Computed values

1. TiVAl2O6 [R-3], neutral Al-on-vanadium antisite defect, periodic cell with 40 atoms: DFT (PBEsol) calculated energy gap between occupied and unoccupied states 0.000 eV
2. TiAl4(001) surface [C2/m], 10.2 Å thick: DFT (PBEsol) calculated E_gap 0.00 eV
3. CdGa2S4 [C2]: DFT (r2SCAN) conduction-band effective mass 0.24 m_e; vs experiment: CdGa2S4 (I-4): electron mass 0.19 m_e (single crystal, in the basal plane, 10 K, analysis of measured exciton spectra)
4. Ga2Al2AsSb3 [Pm], neutral Sb-site vacancy (site 3 of 3), vs. pure elements, 32 atoms/cell: PET-OMat-S (machine-learned potential) formation energy E_f 2.42 eV
5. ZrTiP2Cl2 [Pm], sheet, 1 layer: DFT-LDA (remark: doubtful) electron affinity 4.90 eV
6. hausmannite (Mn3O4), neutral Mn-site vacancy (site 2 of 2), periodic cell with 28 atoms: PW91 (remark: doubtful: the moment doesn't fit the electron count, so bands are partly filled on this k-mesh) total spin moment per cell 4.263 μ_B, max. atomic spin moment m_s 4.241 μ_B
7. ZnSiN2(11-20) surface [R-3m], 8.5 Å thick: DFT (PBEsol) ionization potential (IP) 5.34 eV
8. hexagonal diamond (C): HSEsol calculated direct gap E_g,dir 6.314 eV; vs experiment: C (diamond, Fd-3m): smallest direct gap 7.4 eV (300 K)
9. Zn2PI(11-20) surface [P3m1], 8.1 Å thick: revPBE+D3 calculated direct gap E_g,dir 2.015 eV
10. Na2SrGeS4 [I-42m]: r2SCAN0 calculated E_gap 4.68 eV; vs experiment: Na2SrGeS4 (R3c): optical gap 3.8 eV (at an unstated temperature, from the absorption edge)
11. TaNb3C2N2 [Pm], B at the C position (next to 4 Nb and 2 Ta), dopant: B, 12.5%: DFT (PBE) density of electronic states g(E) within roughly 0.4 eV on either side of the Fermi level 0.524 states/eV per atom
12. SnGe7Si4 [P3m1], Bi substituting for Si (next to 1 Si and 3 Sn), 1 in 12: DFT (r2SCAN) calculated energy gap between occupied and unoccupied states 0.000 eV
13. Ge2ScBiSb2Te8 [R3m]: rev-vdW-DF2 average volume per atom 31.3 Å³/atom
14. Ga2AsN [P-4m2]: PET-MAD-S 1.6 (machine-learned potential) Debye temperature (elastic) 405.4 K
15. Be12Ta [C2/m], neutral Be-site vacancy (12-fold site), periodic cell with 26 atoms: DFT (PBEsol) mean radial shift ⟨Δr⟩ of the defect's first neighbours (negative if inward) 0.007 angstrom, max. displacement of host atoms 0.082 angstrom
16. InGaNAs(11-20) surface [P3m1], 5.7 Å thick: DFT (PBE) electron affinity 4.69 eV
17. O3-NaRhO2 [R-3m], Mg at the Na position, 14.3% Mg doping, -3% biaxial strain in the (0001) plane: DFT (PBEsol) a-axis length 3.028 angstrom, lattice parameter c 15.54 angstrom, mean dopant-site bond length (CN = 6) 2.176 angstrom, relative variation of the volume per atom -1.532 %
18. Hf2Ti2C3N [R3m], B substituting for C (site 2 of 3), 8.33% B: DFT (PBE) density of electronic states g(E) within roughly 0.4 eV on either side of the Fermi level 0.194 states/eV per atom
19. SnO2(0001) surface [P3121], 6.3 Å thick: DFT (PBEsol) electron affinity 6.39 eV; vs experiment: SnO2 (P42/mnm): electron affinity 5 eV
20. HfSnO4 [P21/m], (001) surface, 13.6 Å film: HSE06@PBE ionization potential (IP) 7.88 eV
21. Sr3HfTi2O9 [P-3m1]: WC reciprocal of the direction-averaged inverse hole effective mass 1.153 m_e
22. YTeCl [P63mc], (11-20) surface, 4.2 Å film: DFT (r2SCAN) calculated direct gap E_g,dir 2.299 eV
23. AgCu2 [P-3m1]: EAM (force field) average volume per atom 14.1 Å³/atom
24. WSeTe, Cl at the Se position in a sheet, 1 out of 12: DFT (r2SCAN) a-axis length 3.444 angstrom, thickness between the outermost atoms 3.467 angstrom, mean dopant-site bond length (CN = 3) 2.524 angstrom, relative change in area per atom 0.573 %
25. Ru2CuAl [Pmn21], (100) surface, 8.6 Å film: DFT (PBEsol) ⟨d_NN⟩ 2.542 angstrom, slab thickness d between the centres of the outermost atoms 6.691 angstrom, shortest interatomic distance 2.499 angstrom
26. CsNbF6 [R-3], (11-20) surface, 8.0 Å film: rSCAN calculated E_gap 6.16 eV
27. PbS(10-10) surface [P63mc], 14.2 Å thick: DFT-LDA electron affinity 4.63 eV; vs experiment: PbS (Fm-3m): electron affinity 4.6 eV (300 K)
28. Hf4C3N [Pm-3m]: WC average volume per atom 12.1 Å³/atom
29. O3-type NaFeO2(11-20) surface, 4.6 Å thick: DFT (r2SCAN) (remark: not the ground state; doubtful: it includes the strain energy of another functional's geometry) surface energy γ 1.24 J/m2
30. KLaTi2O6 [P4/mmm], neutral La-site vacancy, periodic cell with 40 atoms: DFT (PBE) mean radial shift ⟨Δr⟩ of the defect's first neighbours (negative if inward) 0.097 angstrom, max. displacement of host atoms 0.121 angstrom
31. Ag2NiSn [P4/nmm], (100) surface, 6.3 Å film: DFT (PBEsol) workfunction 4.57 eV
32. AgTlTe(010) surface [Pnma], 7.4 Å thick: DFT (PBEsol) electron affinity 3.80 eV